Simulation summary

## orthorhombic Sr7In3O2 (space group Cmmm, orthorhombic)
r²SCAN results
magnetisation: 0.010 T
spin polarisation at Fermi level: -12 %

## rhombohedral Na6AlF12 (space group R-3, rhombohedral)
r²SCAN results
magnetisation: 0.14 T

## hexagonal Ca3Ag5F12 (space group P-62m, hexagonal)
r²SCAN results
magnetisation: 0.041 T
spin polarisation at Fermi level: -85 %

## orthorhombic Fe13Co3 (space group Amm2, orthorhombic)
r²SCAN results
magnetisation: 2.52 T
spin polarisation at Fermi level: -48 %

## hexagonal UCoGe (space group P6_3/mmc, hexagonal)
r²SCAN results
magnetisation: 0.22 T
spin polarisation at Fermi level: 90 %
measured: UCoGe (orthorhombic TiNiSi-type, Pnma): saturation moment per atom 0.02333 μB (2 K, magnetization)

## monoclinic CrSbF10 (space group P2_1/c, monoclinic)
r2SCAN+U+rVV10 results
magnetisation: 0.075 T

## cubic ZnNpF6 (space group Fm-3m, cubic)
r²SCAN results
magnetisation: 0.24 T

## Rb2La2PuO6 (space group C2/m)
r²SCAN results
magnetisation: 0.20 T

## triclinic Co(SO4)2 (space group P1, triclinic)
r2SCAN+U results
magnetisation: 0.19 T

## GaCrV2O6 (space group R3)
r2SCAN+U results
magnetisation: 0.12 T

## Ti3Fe8Si (space group R3m)
r²SCAN results
magnetisation: 1.13 T
spin polarisation at Fermi level: -4 %

## tetragonal Co4Ni4Pt5 (space group I4/m, tetragonal)
r²SCAN results
magnetisation: 0.93 T
spin polarisation at Fermi level: -61 %

## Fe4Ni5Pd2 (space group C2/m)
r²SCAN results
magnetisation: 1.42 T
spin polarisation at Fermi level: -63 %

## Cs2KNpCl6 (space group R-3m)
r2SCAN+U results
magnetisation: 0.13 T

## trigonal CuRhAsO6 (space group P-31c, trigonal)
r²SCAN results
magnetisation: 0.39 T
spin polarisation at Fermi level: -99 %

## monoclinic Yb5Co4Si14 (space group P2_1/c, monoclinic)
r²SCAN results
magnetisation: 0.001 T
spin polarisation at Fermi level: 17 %

## roubaultite (Cu2U3O8(CO3)2(OH)2·4H2O)
r2SCAN+rVV10 results
magnetisation: 0.057 T

## monoclinic Li4AlTcO6 (space group C2, monoclinic)
r²SCAN results
magnetisation: 0.23 T
spin polarisation at Fermi level: 100 %

## cubic La2ZnIn (space group Fm-3m, cubic)
r²SCAN results
magnetisation: 0.069 T
spin polarisation at Fermi level: -9 %

## orthorhombic Ba8Ag3Au2 (space group Cmmm, orthorhombic)
r²SCAN results
magnetisation: 0.011 T
spin polarisation at Fermi level: 19 %

## Ba3Tc2O9 (space group R-3m)
r²SCAN results
magnetisation: 0.12 T
spin polarisation at Fermi level: 100 %

## hexagonal CrMnIr6 (space group P-6m2, hexagonal)
r²SCAN results
magnetisation: 0.075 T
spin polarisation at Fermi level: 24 %

## Nb2CoNi3 (space group P63/mmc)
r²SCAN results
magnetisation: 0.45 T
spin polarisation at Fermi level: 23 %

## triclinic C16H22Ce2O14P4 (space group P-1, triclinic)
r2SCAN+rVV10 results
magnetisation: 0.040 T

## hexagonal GdB2 (space group P6/mmm, hexagonal)
r²SCAN results
magnetisation: 2.31 T
spin polarisation at Fermi level: -37 %

## monoclinic Rh3Pt2Cu (space group C2/m, monoclinic)
r²SCAN results
magnetisation: 0.33 T
spin polarisation at Fermi level: -6 %

## cubic MoNi4Pd (space group F-43m, cubic)
r²SCAN results
magnetisation: 0.18 T
spin polarisation at Fermi level: 7 %

## orthorhombic CsPtWO6 (space group Imma, orthorhombic)
r²SCAN results
magnetisation: 0.039 T
spin polarisation at Fermi level: -57 %

## trigonal Sc3InCN (space group P-3m1, trigonal)
r²SCAN results
magnetisation: 0.030 T
spin polarisation at Fermi level: -31 %

## tetragonal RhPt2 (space group I4/mmm, tetragonal)
r²SCAN results
magnetisation: 0.52 T
spin polarisation at Fermi level: 11 %

## triclinic Hf2MoO6 (space group P-1, triclinic)
r2SCAN+U results
magnetisation: 0.23 T

## rhombohedral Ca3EuI8 (space group R-3m, rhombohedral)
r2SCAN+rVV10 results
magnetisation: 0.16 T